Calculated properties

r2SCAN meta-GGA run on BaRh2Sn2 (space group #139), NM calculation finished: ρ = 7.94 g/cc, cohesive energy Ec = 4.55 eV per atom, electronic density of states at the Fermi level N(EF) = 0.337 per eV per atom
r2SCAN meta-GGA run on BiClO2Sr (space group #65) finished: theoretical Eg^dir = 3.30 eV; vs experimental value: BiClO2Sr (Cmcm): band gap = 3.5 eV (powder)
r2SCAN meta-GGA run on Os2Si2Yb (space group #139) finished: ρ = 12.18 g/cc, E_compound − E_competing phases = -89 meV per atom, cohesive energy Ec = 6.20 eV per atom, electronic density of states at the Fermi level N(EF) = 1.04 per eV per atom
r2SCAN meta-GGA run on Al2Li2NbRe (space group #129) finished: largest local moment = 0.05 Bohr magnetons, μ_0M_s = 0.03 T, absolute spin polarisation at the Fermi level = 7 %, energy of the lowest non-ferromagnetic order relative to the ferromagnetic state = 3 meV per magnetic atom
r²SCAN+rVV10 run on BaMgSn2S6 (space group P1) finished: ΔHf = -1.1 eV per atom
r2SCAN meta-GGA run on NiO2Rb (space group #122) finished: volume per atom = 16 Å³/atom
HSE06 hybrid DFT run on Al2B2CaO7 (space group #167) finished: theoretical Eg = 6.6 eV
r²SCAN+U run on F8NbV (space group #65) finished: volume per atom = 13 Å³/atom
r²SCAN+U run on CuF6FeTl2 (space group #139) finished: ρ = 7.15 g/cc
r²SCAN+U run on B2Cr2O5 (space group #65) finished: volume per atom = 19 Å³/atom
PBE+U run on AsCrMnO6 (space group #113) finished: ρ = 5.16 g/cc, electronic density of states at the Fermi level N(EF) = 0.33 per eV per atom
r²SCAN+rVV10 run on Rb2TlBiS3 (space group P-1) finished: ρ = 5.00 g/cc, cohesive energy Ec = 3.13 eV per atom
GGA-PBE run on zirconium(IV) sulfide (space group #58) finished: ρ = 3.75 g/cc, E_compound − E_competing phases = 112 meV per atom, cohesive energy Ec = 5.56 eV per atom; vs experimental value: ZrS2 (P-3m1): cohesive energy = 5.98 eV per atom (heats of formation); ZrS2 (hexagonal, P-3m1): density = 3.82 g/cm³ (298 K)
r2SCAN meta-GGA run on V2Se2S (space group C2/m) finished: net magnetic moment μ = 0.0 μ_B/atom
r²SCAN+rVV10 run on PbSnS3 (space group C2/m) finished: ΔHf = -0.5 eV per atom
r²SCAN+U run on NdFe3(BO3)4 (space group R32) (remark: 4f moments left out) finished: largest local moment = 4.03 Bohr magnetons, μ_0M_s = 0.00 T, energy of the lowest non-ferromagnetic order relative to the ferromagnetic state = -20 meV per magnetic atom
r2SCAN meta-GGA run on B4CoEr (space group #55) (remark: 4f moments left out; the magnetic order is undecided) finished: largest local moment = 0.33 Bohr magnetons, μ_0M_s = 0.00 T, absolute spin polarisation at the Fermi level = 0.0 %, energy of the lowest non-ferromagnetic order relative to the ferromagnetic state = 0.0 meV per magnetic atom
r2SCAN meta-GGA run on YAlF6 (space group Fm-3m) finished: modulus of rigidity (G) = 43.8 GPa, tensile modulus = 115 GPa
GGA-PBEsol run on COYb (space group #12) finished: f-electron excitation energy to the unoccupied bands in the Hubbard-I approximation = 6.9 eV
GGA-PBE run on BaCs2EuI6 (space group #146) finished: ρ = 3.36 g/cc, E_compound − E_competing phases = 31 meV per atom, cohesive energy Ec = 2.96 eV per atom
r²SCAN+rVV10 run on Cs7Mn2Br11 (space group C2/m) finished: ΔHf = -1.8 eV per atom
r2SCAN meta-GGA run on CuTe2Y (space group #156) finished: net magnetic moment μ = 0.0 μ_B/atom
r2SCAN meta-GGA run on CaCu2MgP2 (space group #164) finished: ρ = 4.20 g/cc, E_compound − E_competing phases = 31 meV per atom, cohesive energy Ec = 3.81 eV per atom
GGA-PBE run on PrSI (space group P21/c) (remark: 4f levels left out) finished: theoretical Eg = 2.2 eV
r2SCAN meta-GGA run on Ac2MnO6Tc (space group #51) finished: ρ = 8.69 g/cc, E_compound − E_competing phases = 31 meV per atom, cohesive energy Ec = 6.16 eV per atom
r²SCAN+rVV10 run on ordered Sr3Sb1.5P0.5 (space group #167) finished: volume per atom = 36 Å³/atom
r²SCAN+rVV10 run on InNbI6 (space group R-3) finished: theoretical Eg = 0.2 eV
r2SCAN meta-GGA run on GeNiU (space group #62) finished: ρ = 11.41 g/cc, E_compound − E_competing phases = -61 meV per atom, cohesive energy Ec = 5.18 eV per atom, electronic density of states at the Fermi level N(EF) = 0.77 per eV per atom
r²SCAN+U run on manganite (manganese(III) oxyhydroxide) finished: largest local moment = 3.31 Bohr magnetons, μ_0M_s = 0.00 T, energy of the lowest non-ferromagnetic order relative to the ferromagnetic state = -7 meV per magnetic atom
r2SCAN meta-GGA run on FeHMn8 (space group #139) finished: net magnetic moment μ = 0.0 μ_B/atom
r²SCAN+D4 run on ZrCl (space group R-3m) finished: volume per atom = 23 Å³/atom; vs experimental value: volume = 22.37 Å³/atom (diffraction)
r2SCAN meta-GGA run on KBS2O8 (space group C2) finished: net magnetic moment μ = 0.0 μ_B/atom